Within PBEsol+SOC, L21 MnCu2Al is found to have an electronic DOS in a window of about ±0.4 eV centered on the Fermi energy of 0.382 states/eV per atom, a maximum atom-resolved spin moment of 3.396 μB and a maximum absolute local orbital moment of 0.005 μB. Measurements on MnCu2Al (Fm-3m) find an ordered moment of 3.7 μB (for Mn, 77 K, neutron diffraction). PdNi4Cu3 (P2/c, monoclinic) was studied in WC, where its electronic DOS in a window of about ±0.4 eV centered on the Fermi energy equals 1.235 states/eV per atom and its maximum atom-resolved spin moment equals 0.486 μB. Within hybrid DFT (HSE06), NbRh2Al3 (P4/mmm, tetragonal) (remark: doubtful: it includes the strain energy of another functional's geometry) is found to have an E_f of -1.03 eV/atom. A slab model of the (110) surface of Sc2RuSn (about 9 Å thick (on the ordered crystal's own axes), with Ni for the outermost Ru) was studied in DFT (r2SCAN), where its electronic DOS in a window of about ±0.2 eV centered on the Fermi energy equals 0.691 states/eV per atom. As(Ga)^{×} (site 5 of 5) in Ga5AlN5As (Cm, monoclinic) (36-atom cell) was studied in OFR2, where its electronic DOS in a window of about ±0.4 eV centered on the Fermi energy equals 0.048 states/eV per atom. Within hybrid DFT (HSE06), V(Zr)^{×} (site 3 of 4) in Sr4Zr4O11 (P1, triclinic) (38-atom cell) is found to have an average outward displacement of the defect's nearest neighbors of 0.524 Å and a maximum host-atom displacement of 2.751 Å. Within DFT-LDA, Ta2CSeS (P2/m, monoclinic) (remark: doubtful: it includes the strain energy of another functional's geometry) is found to have an E_f of -0.95 eV/atom. Si(As) (site 2 of 5) in In4Al3P2As5 (P1, triclinic) (1 in 10) was studied in DFT-LDA (remark: doubtful: it includes the strain energy of another functional's geometry), where its substitutional energy equals 1.57 eV. Within rVV10, a sheet of FeRhSe2 (P-4m2) (2 layers) is found to have an electronic DOS in a window of about ±0.2 eV centered on the Fermi energy of 0.503 states/eV per atom. An isolated sheet of molybdenum(VI) nitride trichloride (P-1, triclinic) (1 layer) was studied in r2SCAN+rVV10, where its ionization potential (IP) equals 8.03 eV. Within r2SCAN+SOC, RhAl6Ge2(10-10) surface (P-62m, hexagonal) (11.6 Å film) is found to have a WF of 3.83 eV. Within DFT (PBEsol), Ba(Ca) in CaTi2O4 (Cmcm, orthorhombic) (1 in 6) is found to have an electronic DOS in a window of about ±0.4 eV centered on the Fermi energy of 0.413 states/eV per atom.